[r2SCAN meta-GGA] rhombohedral Ti2CBi2 in R-3m: volume = 21 Å³ per atom
[r2SCAN meta-GGA] trigonal ScGaTeO6 in P312: volume = 11 Å³ per atom
[the free ion's multiplets] rhombohedral PrAlH6 in R-3m: free f ion's effective moment at 300 K = 3.6 μB
[r2SCAN meta-GGA] monoclinic K2Ag2Ca3Br10 in C2/m: energy of formation = -1.8 eV per atom
[r2SCAN meta-GGA] PtGe2 in Pnnm, (110) surface: work function = 4.4 eV
[VASP (mBJ)] 2H-C (thickness 20 µm, doping 4E15 cm⁻³): breakdown voltage = 3790 V, field at which electrons ionise 10⁴ times per cm = 6.21 MV/cm, electrons' drift velocity at breakdown = 1.46 10⁷ cm/s, holes' ionisation threshold = 7.21 eV
[r2SCAN meta-GGA] cubic zirconium oxide sulfide (ZrOS) in P2_13: bulk modulus = 143 GPa
[RPBE] (011)-oriented orthorhombic NbPS surface in Immm: adsorption energy of H by RPBE = -0.03 eV, adsorption energy of S by RPBE = 0.02 eV, adsorption energy of H less that of S by RPBE = -0.05 eV
[PBE hop and exchange barriers with kinetic Monte Carlo] Rh/Rh(100) (T = 700 K, F = 3 ML/s): atoms swapped into the seed = 0.0 %
[B3LYP-D3(BJ) energies with OrbMol vibrations in transition-state theory] Si(SMe)4, 250 °C: log10 of the selectivity for oxide = -1.49
[a hybrid's calculation of manganese's light (HSE06 ΔSCF on r²SCAN+U's structure, scaled to measurement)] orthorhombic LiCdPO4 in Pnma: energy of Mn²⁺'s emission = 2.12 eV
[r²SCAN+rVV10] (001)-oriented orthorhombic Hf5Pt4Bi surface in Pmmn: surface energy = 0.3 J/m²
[the Hubbard-I limit (on PBEsol, with multiplets scaled to measurement)] tetragonal CeCuAs2 in P4/nmm: f ion's valence in the Hubbard-I limit = 3, energy to bring an electron from the filled bands into the f shell, in the Hubbard-I limit = 4.4 eV
[r2SCAN meta-GGA] orthorhombic YScGe2 in Pmmn: net moment = 0.0 μB per atom
[r2SCAN meta-GGA] cubic antiperovskite Ca3SiO: volume = 21 Å³ per atom [observed: Ca3SiO (Pnma): volume = 20.98 Å³/atom (diffraction)]
[r²SCAN+U] tetragonal Sr2MnFeO6 in P4/mmm, v_O (q = 0), O-rich: defect formation energy = 0.5 eV